Relaxed structures from a DFT study of interstitial P in MgAl2O4 (Fd-3m)

They can include metastable forms and reference structures, such as a clean host or a free molecule. Learned potentials proposed many of the starting structures, and made any amorphous part.

A periodic cell (Al24Mg12O48P, charge +1), relaxed in DD-RSH-CAM with forces of up to 0.16 eV/Å left:
85
Lattice="-8.0847 -4.0424 4.0424 -4.0424 4.0424 8.0847 -4.0424 8.0847 -4.0424" pbc="T T T"
Al -4.103 6.095 -1.873
Al -6.067 8.113 -1.933
O -5.961 6.233 -1.756
O -9.709 4.12 -0.182
Al -2.067 2.035 0.05
Al -7.925 4.118 0.005
O -4.129 6.186 -0.022
O -5.923 8.018 -0.001
Al -6.03 6.133 0.107
O -3.976 1.936 0.178
O -6.09 4.2 0.187
O -7.877 6.007 0.171
Mg -11.154 5.011 0.981
Mg -7.015 1.021 1.057
Mg -7.035 9.163 1.102
O -10.289 1.964 1.836
O -3.962 0.126 1.981
O -2.149 1.931 1.953
O -7.91 4.178 1.958
O -6.145 5.963 2.008
Al -8.085 6.091 2.009
O -8.27 -0.093 2.085
Al -4.051 2.018 2.078
Al -6.041 4.067 2.074
O -9.989 6.145 2.079
O -8.235 8.009 2.121
O -5.956 2.17 2.2
O -4.157 3.938 2.22
O -12.249 3.951 2.273
Mg -9.11 3.04 2.992
Mg -5.038 -1.05 3.101
Mg -5.012 7.089 3.09
P -7.795 11.134 3.697
O -8.236 -1.864 3.915
O -10.061 -0.116 3.877
O -8.234 6.241 3.874
O -10.079 7.873 3.873
Al -8.137 0.006 4.041
O -4.154 2.114 3.964
Al -10.107 6.034 3.986
Al -8.203 8.112 3.991
O -6.232 0.09 4.129
O -8.038 1.882 4.133
Al -6.098 1.969 4.053
O -5.933 3.898 4.127
Al -4.01 3.969 4.072
Al -12.107 4.061 4.119
O -6.23 8.276 4.115
O -8.753 9.92 4.139
O -10.161 4.141 4.187
O -11.942 5.927 4.165
Mg -7.203 5.156 4.935
Mg -10.918 9.216 4.978
Mg -11.113 0.988 5.105
O -8.042 0.08 5.931
O -6.278 1.85 5.911
O -10.106 5.922 5.95
O -8.005 8.245 5.919
Al -6.109 -0.034 6.04
O -11.94 4.157 6.009
Al -11.952 6.099 6.036
Al -13.851 8.123 6.047
Al -6.121 8.154 6.032
Al -8.139 1.951 6.067
O -3.947 3.833 6.138
Al -10.068 4.036 6.079
O -13.772 6.23 6.086
O -12.006 8.026 6.14
O -9.993 2.133 6.219
O -8.076 3.905 6.206
O -5.964 6.034 6.185
Mg -5.919 3.632 6.47
Mg -9.065 -1.046 7.132
Mg -9.086 7.107 7.101
O -8.211 2.13 8.001
O -9.982 3.916 7.997
Al -13.892 6.077 7.988
O -12.088 6.211 7.978
Al -10.094 2.01 8.121
Al -8.127 4.048 8.187
O -10.204 0.104 8.26
O -12.032 1.822 8.308
O -6.279 4.201 8.268
O -10.241 1.886 10.02
Al -12.132 2.095 10.15

A periodic cell (Al24Mg12O48P, net moment 1 μB), relaxed in DD-RSH-CAM with forces of up to 0.28 eV/Å left:
85
Lattice="-8.0847 -4.0424 4.0424 -4.0424 4.0424 8.0847 -4.0424 8.0847 -4.0424" pbc="T T T"
Al -4.061 6.048 -2.071
O -5.967 6.154 -1.95
O -4.146 6.143 -0.18
O -5.885 7.909 -0.162
Al -2.005 1.962 -0.113
O -9.988 3.936 -0.094
Al -6.063 6.048 -0.05
O -3.932 1.912 0.013
Al -8.084 4.049 0.009
O -6.18 4.17 0.122
O -7.981 5.941 0.137
Mg -7.054 1.025 1.036
Mg -11.164 5.056 0.971
Mg -6.488 8.447 1.638
O -2.048 1.857 1.698
Al -3.974 2.085 1.836
Al -2.01 -0.013 1.949
O -3.906 0.16 1.856
O -10.23 1.876 1.866
O -7.945 4.147 1.942
O -6.201 6.062 1.913
Al -6.042 4.059 2.014
O -4.192 4.066 2.026
O -8.222 -0.108 2.103
O -12.237 3.892 2.077
Al -8.155 6.013 2.058
O -5.883 2.143 2.155
O -10.066 6.102 2.168
O -8.307 7.83 2.253
Mg -9.149 3.031 3.005
Mg -5.024 -0.919 3.097
Mg -4.965 6.982 3.12
O -3.375 2.492 3.534
O -8.229 -1.944 3.862
O -10.027 -0.141 3.863
O -5.883 3.912 3.924
Al -12.134 4.013 3.99
Al -3.95 4.172 3.987
O -8.262 6.096 3.979
O -10.073 7.91 3.972
O -6.199 8.184 4.034
Al -8.176 -0.058 4.06
O -8.06 1.891 4.147
Al -6.243 1.977 4.074
Al -10.166 6.021 4.056
Al -8.165 8.032 4.064
O -7.989 9.96 4.13
O -6.357 0 4.209
O -10.273 4.112 4.17
O -12.054 5.915 4.164
P -4.099 1.495 4.539
Mg -11.083 1.046 4.977
Mg -7.084 5.003 5.047
Mg -11.169 9.098 5.031
O -3.886 4.161 5.909
O -7.976 8.17 5.909
O -8.119 0.059 5.978
O -6.359 1.832 6.037
O -12.125 4.137 5.951
O -10.265 5.91 5.962
Al -6.067 8.067 6.019
Al -6.207 -0.076 6.112
Al -8.18 1.975 6.103
O -8.241 3.908 6.149
Al -10.132 4.027 6.067
Al -12.123 6.079 6.085
O -5.94 6.169 6.094
Al -14.117 8.114 6.076
O -10.043 2.152 6.195
O -13.955 6.194 6.234
O -12.216 7.983 6.213
Mg -5.042 2.954 6.966
Mg -9.133 7.085 7.03
Mg -9.284 -1.104 7.135
O -8.221 2.178 7.991
O -10.003 3.955 7.968
Al -8.072 4.039 8.034
O -12.215 6.194 8.017
O -6.187 4.104 8.085
Al -14.146 6.086 8.086
O -11.948 1.934 8.237
Al -10.056 2.08 8.155
O -10.098 0.267 8.257
Al -12.086 2.033 10.114
O -10.197 1.972 10.058

A periodic cell (Al24Mg12O48P, charge -1), relaxed in DD-RSH-CAM with forces of up to 0.13 eV/Å left:
85
Lattice="-8.0847 -4.0424 4.0424 -4.0424 4.0424 8.0847 -4.0424 8.0847 -4.0424" pbc="T T T"
Al -4.046 6.016 -2.018
Al -6.026 8.071 -2.003
O -5.904 6.18 -1.896
Al -2.07 1.914 -0.071
O -4.109 6.182 -0.097
O -5.894 7.983 -0.098
O -9.969 3.918 0.024
Al -7.997 4.067 0.001
Al -5.997 6.076 0.01
O -3.894 1.834 0.128
O -6.082 4.193 0.086
O -7.9 6.006 0.081
Mg -11.192 5.117 0.966
Mg -7.018 9.064 1.069
Mg -7.154 1.142 1.296
O -7.846 4.283 1.797
O -10.313 1.859 1.872
O -2.067 1.859 1.915
O -6.088 6.004 1.893
O -3.87 0.107 1.974
Al -3.914 2.058 2.004
O -5.703 2.22 2.048
Al -5.88 4.097 1.99
Al -8.008 6.085 2.012
Al -10.129 8.039 2.049
O -3.94 3.97 2.117
O -8.217 7.947 2.131
O -8.272 -0.222 2.173
O -12.149 3.919 2.158
O -9.955 6.04 2.162
Mg -9.607 3.601 2.484
Mg -5.042 -0.986 3.063
Mg -4.997 7.032 3.114
P -7.978 2.504 3.581
O -8.268 -1.971 3.916
O -10.137 -0.317 3.863
O -5.703 4.041 3.865
O -8.185 6.151 3.929
Al -5.87 2.047 4.031
O -4.04 2.123 3.964
Al -3.917 4.075 4.032
O -9.984 7.92 3.952
Al -8.176 -0.137 4.093
Al -12.12 4.042 4.124
Al -10.102 6.043 4.117
Al -8.086 8.039 4.059
O -7.999 9.943 4.133
O -6.23 0.081 4.192
O -10.301 4.192 4.238
O -6.187 8.157 4.157
O -12.028 5.957 4.254
O -8.773 1.479 4.627
Mg -7.168 4.78 4.935
Mg -10.873 1.094 5.001
Mg -11.08 9.055 5.109
O -8.007 8.149 5.934
O -6.233 1.864 5.976
O -3.893 4.111 6.008
O -12.032 4.17 6.043
O -10.209 5.946 6.025
O -7.912 -0.076 6.099
O -6.002 6.022 6.115
Al -12.109 6.051 6.148
Al -6.11 7.99 6.062
Al -14.14 8.078 6.14
Al -10.134 4.039 6.201
O -14.024 6.18 6.248
O -12.23 7.971 6.242
Al -8.156 1.96 6.256
O -8.251 3.877 6.324
O -10.109 2.191 6.438
Mg -5.072 2.989 7.071
Mg -9.034 7.026 7.128
Mg -9.12 -1.069 7.171
O -12.226 6.188 8.026
O -8.205 2.106 8.105
Al -14.151 6.015 8.116
Al -10.125 2.079 8.245
O -10.012 3.977 8.173
Al -8.12 4.027 8.186
O -6.163 4.088 8.235
O -10.166 0.113 8.298
O -11.971 1.905 8.294
O -10.224 1.878 10.115
Al -12.192 1.954 10.118

A periodic cell (Al24Mg12O48P, charge -2, net moment 1 μB), relaxed in DD-RSH-CAM with forces of up to 0.17 eV/Å left:
85
Lattice="-8.0847 -4.0424 4.0424 -4.0424 4.0424 8.0847 -4.0424 8.0847 -4.0424" pbc="T T T"
Al -4.017 6.08 -2.094
O -5.919 6.152 -1.984
O -4.112 6.18 -0.206
O -5.878 7.928 -0.214
Al -2.079 1.925 -0.085
O -9.952 3.959 -0.113
Al -6.007 6.03 -0.072
Al -8.032 4.045 -0.017
O -6.128 4.103 0.015
O -3.944 1.897 0.109
O -7.889 5.897 0.126
Mg -11.079 5.185 0.894
Mg -6.862 9.036 1.021
Mg -7.109 1.047 1.087
O -2.043 1.834 1.748
O -5.979 5.813 1.775
Al -1.987 -0.026 1.924
O -3.912 0.107 1.885
O -10.221 1.954 1.91
Al -5.908 4.021 1.896
O -7.87 4.113 1.911
Al -10.086 0.004 2.04
Al -3.928 2.016 2.04
O -12.189 3.935 2.045
O -4.054 3.931 2.011
Al -7.9 5.99 2.081
Al -10.434 7.697 2.115
O -8.196 -0.136 2.19
O -5.898 2.171 2.15
O -9.875 5.985 2.285
O -7.421 7.68 2.393
Mg -9.158 3.112 2.986
Mg -5.206 7.088 3.002
Mg -5.015 -1.001 3.12
O -3.421 2.366 3.741
O -8.396 -2.106 3.817
O -5.815 4.053 3.772
O -10.034 -0.143 3.908
O -9.948 7.903 3.898
Al -6.358 2.367 4.024
Al -12.122 4.055 3.968
Al -3.903 4.089 3.969
Al -7.946 8.013 4.05
Al -8.196 -0.124 4.06
O -8.104 1.856 4.089
O -12.038 5.96 4.118
Al -10.017 5.98 4.125
O -8.15 6.046 4.071
O -7.938 9.963 4.099
O -10.267 4.128 4.204
O -6.575 -0.819 4.332
O -6.016 8.271 4.292
P -5.1 0.784 4.843
Mg -11.092 1.065 4.994
Mg -11.117 9.092 4.979
Mg -7.018 4.83 5.18
O -6.572 2.811 5.797
O -12.1 4.183 5.939
O -3.885 4.154 5.887
O -7.947 8.204 5.923
O -8.112 0.171 6.039
O -10.302 5.977 5.96
Al -12.146 6.105 6.043
Al -8.208 2.149 6.08
Al -10.248 4.069 6.135
O -6.005 6.178 6.114
O -10.066 2.19 6.195
O -13.983 6.236 6.196
O -12.213 8.009 6.162
O -8.47 4.106 6.254
Mg -5.053 2.991 6.95
Mg -9.05 7.026 7.006
Mg -9.359 -1.089 7.151
O -8.225 2.199 7.965
O -12.211 6.215 7.982
Al -10.125 2.101 8.14
O -10.089 3.954 8.052
Al -8.139 4.064 8.097
O -6.235 4.076 8.135
Al -14.112 6.09 8.093
O -10.102 0.293 8.235
O -12.017 1.95 8.181
O -10.224 1.955 10.027
Al -10.078 0.064 10.108
Al -12.156 1.998 10.079

A periodic cell (Al24Mg12O48P, charge -3), relaxed in DD-RSH-CAM with forces of up to 0.13 eV/Å left:
85
Lattice="-8.0847 -4.0424 4.0424 -4.0424 4.0424 8.0847 -4.0424 8.0847 -4.0424" pbc="T T T"
Al -3.971 5.975 -2.04
O -5.915 6.068 -1.978
Al -6.05 7.971 -2.029
O -9.896 3.887 -0.178
O -4.11 6.022 -0.164
Al -2.017 1.975 -0.062
Al -5.952 5.924 -0.099
O -5.931 7.821 -0.139
Al -7.967 3.994 -0.039
O -6.045 4.028 0.012
O -7.802 5.859 0.047
O -3.896 1.838 0.076
Mg -11.383 4.709 0.725
Mg -7.047 1.027 1.042
Mg -6.929 9.056 0.963
O -7.705 4.013 1.838
O -5.945 5.823 1.769
O -3.902 0.043 1.931
O -2.1 1.814 1.879
O -10.12 1.936 1.906
Al -5.89 3.937 1.935
Al -3.957 1.939 2.028
Al -7.768 5.992 2.028
O -8.145 -0.15 2.119
O -5.819 2.061 2.117
O -12.29 3.788 2.128
O -4.018 3.844 2.122
P -9.977 5.816 2.142
O -8.041 8.038 2.136
Al -9.998 8.111 2.257
Mg -9.102 3.234 2.975
Mg -5.085 6.929 3.098
Mg -5.049 -1.078 3.17
O -11.472 7.903 3.424
O -10.06 -0.218 3.755
O -7.465 6.222 3.796
O -8.236 -1.949 3.869
O -4.086 2.057 3.943
O -5.816 3.837 3.922
Al -8.119 0.015 3.985
Al -6.059 1.973 4.022
Al -7.779 7.989 4.021
O -7.911 2.037 4.051
Al -12.106 3.898 4.065
Al -3.966 3.962 4.052
O -6.237 0.136 4.167
Al -10.585 6.511 4.156
O -9.478 7.975 4.24
O -5.97 8.277 4.171
O -7.835 10.05 4.169
O -10.334 3.781 4.311
O -12.256 5.729 4.28
Mg -11.103 9.046 4.923
Mg -6.974 4.92 5.035
Mg -10.878 0.955 5.053
O -8.688 0.333 5.599
O -10.288 5.919 5.898
O -7.771 8.158 5.936
O -6.239 1.834 5.999
Al -8.2 2 6.029
O -3.884 4.082 6.004
Al -14.07 8.032 6.049
Al -10.18 3.999 6.072
O -12.076 4.076 6.082
Al -12.2 5.928 6.123
O -5.888 6.076 6.126
O -8.219 3.916 6.16
O -14.029 6.142 6.217
O -12.185 7.903 6.154
O -10.1 2.189 6.325
Mg -8.994 7.014 6.92
Mg -9.046 -0.989 6.996
Mg -5.035 2.91 7.061
O -8.234 2.2 7.994
O -9.988 3.972 8.013
O -12.179 6.159 7.975
Al -10.096 2.025 8.136
Al -8.099 4.016 8.078
Al -14.065 6.086 8.117
O -10.208 0.069 8.236
O -6.144 4.086 8.17
O -11.991 1.835 8.254
O -10.193 1.875 10.028
Al -12.111 1.954 10.109
Al -14.054 4.032 10.072

A periodic cell (Al24Mg12O48P, charge +1), relaxed in HSE06 with forces of up to 0.24 eV/Å left:
85
Lattice="-8.0847 -4.0424 4.0424 -4.0424 4.0424 8.0847 -4.0424 8.0847 -4.0424" pbc="T T T"
Al -4.038 6.065 -2.078
O -5.947 6.15 -1.961
O -4.114 6.147 -0.172
O -5.866 7.934 -0.182
Al -2.05 1.959 -0.115
O -9.947 3.954 -0.083
Al -6.025 6.046 -0.059
O -3.963 1.908 0.007
Al -8.04 4.035 0.008
O -7.938 5.917 0.12
O -6.114 4.154 0.16
Mg -11.135 5.089 0.948
Mg -7.052 1.014 1.056
Mg -6.244 8.452 1.639
O -2.112 1.866 1.746
O -3.93 0.101 1.783
O -10.213 1.877 1.849
Al -2.018 -0.022 1.93
Al -3.981 2.013 1.858
O -6.157 6.086 1.909
O -7.908 4.143 1.959
Al -8.098 6.023 1.982
O -8.218 8.181 2.018
O -8.245 -0.127 2.083
O -12.213 3.92 2.056
Al -6.012 4.014 2.053
O -9.989 6.182 2.11
O -5.877 2.089 2.212
O -4.119 3.902 2.156
Mg -9.154 3.031 2.98
Mg -5.013 -0.978 3.057
Mg -4.915 6.973 3.156
O -8.189 6.238 3.845
O -8.275 -1.961 3.874
O -10.08 -0.152 3.853
O -3.354 2.225 3.909
Al -12.093 4.035 3.945
O -10.025 7.975 3.891
Al -8.231 -0.067 4.038
O -5.884 3.867 3.976
Al -10.123 6.068 4.014
Al -8.131 8.142 4.017
O -6.191 8.215 3.969
O -8.123 1.88 4.142
Al -6.311 2.022 4.133
Al -3.922 4.032 4.085
O -10.233 4.157 4.131
O -12.012 5.951 4.127
O -7.978 10.012 4.114
O -6.422 -0.064 4.203
P -4.305 1.002 4.355
Mg -11.12 0.984 5.019
Mg -7.117 5.035 4.995
Mg -11.155 9.122 4.997
O -12.141 4.166 5.926
O -10.223 5.947 5.919
O -7.977 8.186 5.875
O -8.187 0.056 5.979
O -6.414 1.862 6.039
Al -10.149 4.045 6.049
O -3.893 4.112 5.964
Al -6.082 8.062 6.002
Al -6.318 -0.039 6.083
Al -8.247 1.981 6.087
O -8.265 3.925 6.111
Al -12.087 6.121 6.059
O -5.974 6.159 6.07
Al -14.105 8.116 6.085
O -10.105 2.155 6.179
O -13.965 6.219 6.202
O -12.176 8.001 6.196
Mg -5.087 2.966 6.982
Mg -9.112 7.101 7.015
Mg -9.285 -1.13 7.143
O -10.049 3.951 7.947
O -8.256 2.16 7.967
Al -8.104 4.032 8.003
O -12.183 6.191 7.997
Al -10.098 2.055 8.14
O -6.202 4.108 8.081
Al -14.125 6.112 8.074
O -10.113 0.213 8.248
O -11.972 1.85 8.253
O -10.212 1.943 10.054
Al -12.118 1.996 10.119

A periodic cell (Al24Mg12O48P, charge +1), relaxed in DD-RSH-CAM with forces of up to 0.16 eV/Å left:
85
Lattice="-8.0847 -4.0424 4.0424 -4.0424 4.0424 8.0847 -4.0424 8.0847 -4.0424" pbc="T T T"
Al -4.033 6.067 -2.078
O -5.935 6.154 -1.953
O -4.108 6.149 -0.178
O -5.848 7.926 -0.183
Al -2.055 1.951 -0.107
O -9.938 3.953 -0.087
O -3.956 1.898 0.022
Al -8.032 4.036 0.002
Al -6.018 6.05 -0.05
O -7.934 5.907 0.127
O -6.108 4.158 0.165
Mg -11.132 5.092 0.942
Mg -7.059 1.003 1.05
Mg -6.208 8.495 1.614
O -3.921 0.091 1.77
O -10.213 1.872 1.842
O -2.123 1.851 1.756
Al -2.017 -0.028 1.933
Al -3.981 1.99 1.873
O -6.163 6.093 1.9
O -8.18 8.294 1.947
O -7.9 4.136 1.958
Al -8.08 5.99 1.977
O -8.259 -0.135 2.084
O -12.208 3.916 2.061
Al -6.006 3.974 2.053
O -9.971 6.199 2.107
O -5.88 2.078 2.206
O -4.122 3.882 2.166
Mg -9.155 3.022 2.986
Mg -5.015 -0.969 3.062
Mg -4.924 6.971 3.15
O -8.18 6.262 3.819
O -8.292 -1.965 3.871
O -10.079 -0.158 3.855
O -3.374 2.207 3.946
Al -12.085 4.036 3.94
O -10.008 7.981 3.867
Al -8.244 -0.076 4.037
O -5.897 3.851 3.97
Al -10.118 6.075 4.006
Al -8.118 8.158 4.013
O -6.194 8.229 3.958
O -8.124 1.873 4.149
Al -6.32 2.007 4.139
Al -3.924 4.016 4.094
O -10.23 4.169 4.13
O -12 5.955 4.126
O -7.973 10.013 4.121
O -6.46 -0.077 4.224
P -4.332 0.993 4.388
Mg -11.126 0.978 5.026
Mg -7.116 5.038 4.995
Mg -11.147 9.131 4.995
O -12.136 4.18 5.922
O -10.219 5.952 5.908
O -7.97 8.189 5.865
O -8.206 0.059 5.987
O -6.44 1.854 6.042
Al -10.144 4.049 6.049
O -3.892 4.118 5.964
Al -6.086 8.06 6.011
Al -6.361 -0.039 6.08
Al -8.259 1.985 6.091
O -8.272 3.927 6.119
Al -12.073 6.134 6.06
O -5.982 6.164 6.077
Al -14.103 8.119 6.087
O -10.105 2.162 6.177
O -13.934 6.235 6.216
O -12.17 8.005 6.196
Mg -5.092 2.964 6.983
Mg -9.099 7.096 7.022
Mg -9.294 -1.131 7.15
O -10.051 3.944 7.94
O -8.27 2.158 7.962
Al -8.105 4.024 8.008
O -12.174 6.203 7.994
Al -10.105 2.051 8.141
O -6.204 4.109 8.086
Al -14.114 6.116 8.074
O -10.133 0.212 8.254
O -11.978 1.844 8.253
O -10.223 1.94 10.049
Al -12.126 1.994 10.118

A periodic cell (Al24Mg12O48P, charge +4, atomic moments summing to 0.8 μB), relaxed in r2SCAN with forces of up to 0.13 eV/Å left:
85
Lattice="-8.0847 -4.0424 4.0424 -4.0424 4.0424 8.0847 -4.0424 8.0847 -4.0424" pbc="T T T"
Al -2.078 4.047 -2.004
Al -4.064 6.036 -1.988
Al -6.075 8.055 -1.972
O -5.98 6.144 -1.855
P -9.69 6.263 -0.192
O -10.034 3.952 -0.092
O -4.137 6.141 -0.071
O -5.973 7.94 -0.061
Al -2.024 2.01 0.03
Al -8.096 3.946 0.006
Al -5.978 6.072 0.008
O -3.909 1.928 0.113
O -6.239 4.171 0.115
O -8.188 5.971 0.087
Mg -7.279 1.106 0.86
Mg -7.142 9.032 1.008
Mg -11.251 4.96 1.141
O -3.873 0.144 1.902
O -10.201 1.89 1.922
O -2.089 1.935 1.93
O -7.983 4.139 1.911
O -6.229 5.958 1.888
Al -3.953 2.064 2.021
Al -6.068 4.069 2.006
Mg -5.718 -0.053 2.098
O -5.957 1.997 2.147
O -4.173 3.949 2.139
O -7.996 -0.144 2.179
O -12.284 3.866 2.206
Al -8.072 6.031 2.199
O -9.995 6.144 2.161
O -8.215 7.926 2.198
Al -10.084 8.074 2.178
Mg -5.064 7.043 3.05
Mg -9.094 3.003 3.066
O -9.98 -0.102 3.92
O -4.158 2.173 3.941
O -5.948 4.013 3.922
O -8.194 -1.919 3.956
O -8.224 6.155 4.019
O -10.027 7.948 4.008
O -5.954 -0.273 4.082
Al -8.167 -0.015 4.076
O -7.864 1.847 4.132
Al -6.029 2.201 4.071
Al -12.136 4.011 4.085
Al -4.007 4.075 4.052
Al -10.129 6.038 4.128
Al -8.104 8.069 4.111
O -10.211 4.139 4.174
O -12.024 5.923 4.18
O -6.173 8.157 4.191
O -7.996 9.973 4.184
Mg -11.109 0.989 5.044
Mg -7.084 5.075 5.116
Mg -11.151 9.1 5.116
O -7.902 0.086 5.925
O -6.104 1.857 5.902
Al -10.097 4.042 6.045
O -12.003 4.117 6.001
O -3.884 4.2 5.974
O -10.246 5.92 6.026
Al -12.171 6.023 6.045
O -7.989 8.187 5.994
Al -8.032 2.011 6.057
O -9.961 2.129 6.125
Al -14.149 7.952 6.064
O -8.189 3.912 6.192
O -14.105 6.125 6.173
O -5.944 6.204 6.189
O -12.281 7.949 6.194
Mg -9.053 -1.007 7.106
Mg -5.019 3.019 7.084
Mg -9.112 7.076 7.095
Al -10.059 1.997 7.927
O -12.364 6.193 7.917
O -8.179 2.115 7.957
O -9.974 3.894 8.144
Al -7.993 4.045 8.065
Al -14.223 6.008 8.092
O -10.167 0.17 8.246
O -6.131 4.152 8.196
O -11.915 1.948 8.263
Al -12.216 2.007 10.131
O -10.014 2.003 10.389

A periodic cell (Al24Mg12O48P, atomic moments summing to 0.5 μB), relaxed in r2SCAN with forces of up to 0.10 eV/Å left:
85
Lattice="-8.0847 -4.0424 4.0424 -4.0424 4.0424 8.0847 -4.0424 8.0847 -4.0424" pbc="T T T"
Al -4.042 6.045 -2.038
Al -6.028 8.1 -2.027
O -5.907 6.213 -1.925
Al -2.076 1.953 -0.077
O -4.11 6.205 -0.116
O -5.898 8.021 -0.125
O -9.967 3.946 0.016
Al -7.998 4.094 -0.026
Al -6.004 6.109 -0.016
O -3.916 1.86 0.094
O -6.088 4.215 0.061
O -7.913 6.035 0.059
Mg -11.206 5.154 0.917
Mg -7.016 9.096 1.039
Mg -7.092 1.093 1.134
O -7.853 4.294 1.794
O -3.885 0.133 1.947
O -10.28 1.886 1.867
O -2.072 1.895 1.886
O -6.096 6.036 1.876
Al -3.943 2.068 1.985
O -5.774 2.211 2.042
Al -5.914 4.123 1.969
Al -8.007 6.12 1.985
O -12.119 3.95 2.133
O -3.994 3.99 2.1
O -9.967 6.064 2.125
O -8.222 7.99 2.094
O -8.243 -0.118 2.167
Mg -9.684 3.694 2.392
Mg -5.047 -0.952 3.042
Mg -5 7.068 3.075
P -8.028 2.568 3.529
O -8.273 -1.936 3.884
O -10.136 -0.27 3.869
O -4.056 2.149 3.94
O -5.776 4.048 3.877
O -8.18 6.183 3.907
O -9.993 7.964 3.919
Al -5.894 2.062 4.013
Al -3.947 4.096 4.025
Al -8.084 8.082 4.03
Al -8.189 -0.118 4.095
Al -12.115 4.068 4.098
Al -10.098 6.079 4.094
O -6.177 8.186 4.129
O -7.992 9.986 4.111
O -6.253 0.128 4.152
O -10.264 4.203 4.211
O -12.018 5.984 4.213
O -8.796 1.564 4.542
Mg -10.923 1.11 4.991
Mg -7.116 4.942 4.983
Mg -11.073 9.082 5.097
O -6.25 1.902 5.931
O -8.005 8.183 5.914
O -3.91 4.141 5.985
O -12.022 4.19 6.011
O -10.196 5.978 5.998
Al -6.101 8.048 6.047
O -7.946 -0.024 6.053
Al -6.087 -0.018 6.064
Al -10.119 4.055 6.144
Al -12.105 6.08 6.111
O -5.988 6.101 6.098
Al -14.143 8.102 6.117
Al -8.16 1.952 6.244
O -8.217 3.884 6.232
O -14.025 6.205 6.214
O -12.231 8.002 6.209
O -10.094 2.182 6.396
Mg -5.076 3.009 7.041
Mg -9.037 7.067 7.1
Mg -9.134 -1.045 7.15
O -12.215 6.207 8.002
O -8.194 2.125 8.085
O -9.992 3.988 8.099
Al -8.098 4.039 8.142
Al -14.142 6.039 8.087
Al -10.121 2.081 8.213
O -6.162 4.116 8.197
O -10.173 0.14 8.267
O -11.988 1.943 8.263
O -10.232 1.918 10.095
Al -12.176 2.006 10.097
